Calculated properties

Q: What does r2SCAN give for a neutral Pt vacancy (site 1 of 5) in NbMoPt14 (P4/mmm) (32-atom cell)?
A: The average outward displacement of the defect's nearest neighbors is -0.037 Å and the maximum host-atom displacement Δr$_{max}$ is 0.062 Å.

Q: What does HISS give for a Si$_{\mathrm{Ta}}$ (q = 0) center in orthorhombic HfTa$_{2}$WSi$_{2}$ (Fmm2, No. 42) (36-atom cell)?
A: The electronic density of states near the Fermi level (within about 0.4 eV) is 0.404 states/eV per atom.

Task: estimate the PBEsol+SOC result for GdScO3 (Pnma).
Answer: total magnetic moment per atom 1.39 μB/atom

Task: estimate the r2SCAN result for trigonal HfZrBiSb (P$\bar{3}$m1, No. 164).
Answer: unit cell dimension a 4.159 Å and cell length c 13.58 Å

Task: estimate the r2SCAN result for the (110) surface of LiScPdSn (F-43m) (9.1 Å film).
Answer: surface energy σ 1.17 J m⁻²

Task: estimate the LDA result for Cd substituting for In (12-fold site) in Sc3Rh2In4 (P-6) (1 in 12).
Answer: electronic density of states near the Fermi level (within about 0.4 eV) 0.581 states/eV per atom

Q: What does HSE06 give for cubic BFN (Fm$\bar{3}$m, No. 225) (remark: not the ground state)?
A: The V/N is 13.2 Å^3/atom.

Q: What does PET-OMAD-S (machine-learned potential) give for a S$_{\mathrm{Se}}$ center (next to 3 Y) in monoclinic La$_{3}$Y$_{2}$Se$_{6}$ (C2/m, No. 12) (1 in 18) (remark: doubtful: it includes the strain energy of another functional's geometry)?
A: The ΔE$_{sub}$ is -0.37 eV.

Q: What does MACE-MPA-0 (machine-learned potential) give for Cl substituting for S in Mg2CuInS4 (I-42m) (1 in 16)?
A: The ΔE$_{sub}$ is 0.06 eV.

Q: What does HISS give for hexagonal V$_{4}$AuC$_{2}$S (11$\bar{2}$0) (P$\bar{6}$m2, No. 187) (7.5 Å film) (remark: doubtful: it includes the strain energy of another functional's geometry)?
A: The surface energy σ is 2.22 J m⁻².

Q: What does HSE06 give for a Pt$_{\mathrm{Sn}}$ center in stannite CCdTS (I$\bar{4}$2m, No. 121) (1 in 5)?
A: The calculated largest E$_{g}$ near the Fermi energy is 0.344 eV and the calculated ε(lowest unoccupied) − ε(highest occupied) is 0.344 eV.
Measurements on undoped Cu2CdSnS4 (tetragonal, I-42m) find a band gap of 1.39 eV.

Q: What does r2SCAN give for T-YTaO4 (I41/a)?
A: The electron effective mass is 1.87 m_0.

Task: estimate the HSE06 result for an Au$_{\mathrm{Ti}}$ center in monoclinic titanium trisulphide (P2$_{1}$/m, No. 11) (1 in 8).
Answer: calculated largest E$_{g}$ near the Fermi energy 0.638 eV, calculated ε(lowest unoccupied) − ε(highest occupied) 0.467 eV, net magnetic moment of the simulation cell (spin only) 1 Bohr magnetons and maximum spin magnetic moment on a single atom 0.265 Bohr magnetons
In the lab, undoped TiS3 (P21/m) shows an optical gap of 1.0 eV (rounded literature value).

Task: estimate the optB88-vdW result for triclinic Cd$_{3}$HgZnS$_{5}$ (P1, No. 1).
Answer: calculated largest E$_{g}$ near the Fermi energy 0.878 eV and calculated ε(lowest unoccupied) − ε(highest occupied) 0.878 eV

Q: What does MS-B86bl give for a neutral Sn vacancy in SnZnGe2O6 (R3) (40-atom cell, from the pure elements) (remark: doubtful: it includes the strain energy of another functional's geometry)?
A: The formation energy is -3.11 eV.

Q: What does PBEsol give for orthorhombic In$_{3}$La$_{2}$YGa$_{3}$ (Amm2, No. 38)?
A: The electronic density of states near the Fermi level (within about 0.4 eV) is 0.579 states/eV per atom and the E$_{mix}$ (ref. InYGa and InLaGa, both P$\bar{6}$2m) is 2.883 meV atom⁻¹.